## ordered PdNiSi0.5Ge1.5 (Pm, No. 6), (001)-plane biaxial strain: +2%, cell clamped out of plane
PBE results
near-Fermi-level density of states (DOS, window half-width ≈ 0.2 eV): 0.301 states/eV per atom

## wurtzite BN
PET-OMat-S+D3(BJ) (machine-learned potential) results
elastic modulus C44: 329.5 GPa
ν (Hill average): 0.118
theoretical Vickers hardness (Hv, empirical model): 58.51 GPa
longitudinal acoustic velocity (polycrystalline average): 15.97 km/s
transverse elastic wave velocity in the polycrystal: 10.51 km/s
θD from the mean sound velocity: 1899 K
experimental value: Knoop hardness 3400 kgf/mm² (wurtzite), longitudinal speed of sound 16000 m/s (wurtzite, orientational average, inelastic X-ray scattering), transverse speed of sound 11450 m/s (wurtzite, orientational average, inelastic X-ray scattering), Debye temperature 1400 K (wurtzite, 300 K); BN (cubic, F-43m): Poisson's ratio 0.121 (298 K, isotropic aggregate average from single-crystal elastic constants)

## ordered GaSe0.5S0.5 (P3m1, No. 156), +2% strain along [1-100], no Poisson relaxation
PBE+D3(BJ) results
energy relative to the unstrained structure: 2.517 meV atom⁻¹
uniaxial stress σ (positive in tension): 1.930 GPa

## BaHfN2 (barium hafnium nitride) (R3m, No. 160), (0001) in-plane biaxial strain of -2.4%
PBEsol results
out-of-plane strain ε⊥ for the (0001) orientation: 1.237 %

## TiSiO4 (F-43m), +1.5% biaxial strain in the (001) plane
GW (G₀W₀@PBE) results
calculated band gap: 6.8 eV

## SbPO5 (Cc), on the lattice of AsPO5
r2SCAN+D3(BJ)-ATM results
remark: doubtful: this method may have relaxed the cell to another structure than the given one
calculated band gap: 1.9 eV

## TiN (Fm-3m), on the lattice of InN
r2SCAN results
compression modulus: 63 GPa
experimental value: unstrained TiN (rock-salt, Fm-3m): bulk modulus 318 GPa

## TaWMoP3 (P-6)
PBEsol results
calculated band gap: 0.0 eV

## SnCdS2 (tin cadmium sulfide) (P4/mmm, No. 123)
PBEsol results
frequency of the lowest Γ-point optical mode (negative values denote imaginary frequencies): 51.11 1/cm

## rock-salt TiC (Fm-3m, No. 225)
AM05 results
near-Fermi-level density of states (DOS, window half-width ≈ 0.2 eV): 0.152 states/eV per atom
mean carrier speed at the Fermi energy: 5.568 10⁵ m/s
Voigt–Reuss–Hill shear modulus: 190.2 GPa
VRH Young's modulus: 462.3 GPa
elastic modulus C11: 564.4 GPa
elastic modulus C12: 123.3 GPa
experimental value: shear modulus 192.9 GPa (isotropic average), Young's modulus 450 GPa, C11 513 GPa (halite, single crystal), C12 113 GPa (cubic, single crystal, 298 K)

## BaSe3 (P-421m), +2.25% biaxial strain in the (001) plane
vdW-DF-cx results
frequency of the lowest Γ-point optical mode (negative values denote imaginary frequencies): 54.34 1/cm

## NbVC (niobium vanadium carbide) (P3m1, No. 156)
PBEsol results
a: 2.999 Å
c-axis lattice parameter: 4.718 Å
ρ: 7.043 g/cm3
average nearest-neighbour interatomic distance: 2.076 Å
d_min(C–first shell): 2.031 Å
longest C–X distance (X = first-shell neighbor): 2.167 Å

## LiGaSiO4 (C2/m, No. 12), at a pressure of 4 GPa
r2SCAN results
electron band mass: 0.43 m0

## In3Al2As5 (R3m), -1% biaxial strain in the (0001) plane
PBEsol results
energy relative to the unstrained structure: 2.149 meV atom⁻¹
direction-averaged in-plane stress σip (positive for tension): -1.336 GPa

## 1T-FeCl2 (P-3m1, No. 164), cell parameters taken from FeBr2
PBE results
near-Fermi-level density of states (DOS, window half-width ≈ 0.2 eV): 1.046 states/eV per atom
mean carrier speed at the Fermi energy: 1.163 10⁵ m/s
degree of spin polarisation around EF: -100 %
largest atomic spin magnetic moment: 3.560 μ_B
experimental value: unstrained FeCl2 (hexagonal, R-3m): ordered moment 4.4 μB (for Fe, neutron diffraction)

## NbMoPt6 intermetallic (P-6m2, No. 187)
PET-OMat-S (machine-learned potential) results
volume per atom: 16 A^3/atom

## ordered BaZr0.5Ti0.5O3 (P4/mmm, No. 123), (110) in-plane biaxial strain of -1%
PET-MAD-S 1.6 (machine-learned potential) results
volume per atom: 14 A^3/atom

## ordered Sn0.25Si1.75GeC (P3m1, No. 156), (0001)-plane biaxial strain: +1.6%, cell clamped out of plane
PBEsol results
average nearest-neighbour interatomic distance: 2.080 Å
d_min(Ge–first shell): 2.293 Å
longest Ge–X distance (X = first-shell neighbor): 2.401 Å

## ordered ScIn0.5Ga0.5S3 (P-6m2, No. 187)
PBEsol results
volume per atom: 22 A^3/atom

## CaZn5O6 (calcium zinc oxide) (R3, No. 146)
r2SCAN results
electron band mass: 0.24 m0

## FeNiSi (iron nickel silicide) (Pnma, No. 62)
PBE results
net spin moment: 0.6 μ_B/atom

## IrCu intermetallic (P-6m2, No. 187)
PBE results
elastic modulus C13: 128.1 GPa
elastic modulus C33: 343.4 GPa
elastic modulus C44: 51.92 GPa
ν (Hill average): 0.337
longitudinal acoustic velocity (polycrystalline average): 4.688 km/s
transverse elastic wave velocity in the polycrystal: 2.323 km/s

## CoNi3Cu2Sn2 intermetallic (Pm, No. 6)
PBEsol results
remark: doubtful
largest atomic spin magnetic moment: 0.385 μ_B

## InP (indium phosphide) (P63/mmc, No. 194)
PET-OMAD-S (machine-learned potential) results
formation energy from the elements: 0.0 eV atom⁻¹
experimental value: InP (F-43m): formation enthalpy -0.46 eV/atom (298 K)

## cubic GaN, (110) in-plane biaxial strain of -2.4%
HSE06@PBE results
calculated lowest direct band-gap energy E_dir: 3.156 eV
experimental value: unstrained GaN (cubic, F-43m): band gap 3.3 eV

## HfW3O8 (hafnium tungsten oxide) (Immm, No. 71)
LDA results
near-Fermi-level density of states (DOS, window half-width ≈ 0.4 eV): 0.373 states/eV per atom

## CaZn2O3 (calcium zinc oxide) (C2, No. 5)
SevenNet-l3i5 (machine-learned potential) results
Voigt–Reuss–Hill shear modulus: 24.75 GPa
VRH Young's modulus: 68.73 GPa

## Gd2SbO2 (I4/mmm, No. 139)
MACE-MPA-0 (machine-learned potential) results
formation energy from the elements: -2.8 eV atom⁻¹

## PbGeC2 (P-4m2, No. 115), uniaxial strain ε = +2% along [110]
PBE results
calculated band gap: 0.0 eV

## CoNi3 (R-3m), -1.5% uniaxial strain along [0001]
r2SCAN results
near-Fermi-level density of states (DOS, window half-width ≈ 0.2 eV): 1.063 states/eV per atom
mean carrier speed at the Fermi energy: 3.424 10⁵ m/s
degree of spin polarisation around EF: -74.24 %
largest atomic spin magnetic moment: 1.882 μ_B
experimental value: unstrained CoNi3 (alloy, Fm-3m): ordered moment 1.9 μB (for Co, neutron diffuse scattering)

## B2NP (P-6m2, No. 187), at a pressure of 4 GPa
r2SCAN+D3(BJ) results
a: 2.889 Å
c-axis lattice parameter: 6.586 Å
ρ: 2.324 g/cm3
average nearest-neighbour interatomic distance: 1.668 Å
d_min(B–first shell): 1.668 Å
longest B–X distance (X = first-shell neighbor): 1.668 Å

## ZnO (F-43m), +3% uniaxial strain along [111]
PBEsol results
volume per atom: 12 A^3/atom
experimental value: unstrained ZnO (P63mc): volume 11.80 Å³/atom (diffraction)